Computed values

At the DFT (r2SCAN) level, MgZn2S3 (Cmc21) shows a static εr of 8.

At the PBEsol + SOC level, face-centered cubic Au shows a free-carrier plasma frequency of 8.6 eV, a root-mean-square Fermi velocity of 1.27 ×10⁶ m/s, a total density of states at EF (spin up + spin down) of 0.30 per eV per atom, an electron-phonon coupling parameter λep of 0.19, an electron–phonon transport coupling constant λtr of 0.19 and an energy below which phonons contribute 50% of the transport coupling constant λtr of 9.0 meV. When Au (Fm-3m) is measured, the plasma energy is 8.45 eV (Drude fit to optical data) and the electron–phonon coupling constant is 0.13 (femtosecond pump-probe reflectivity).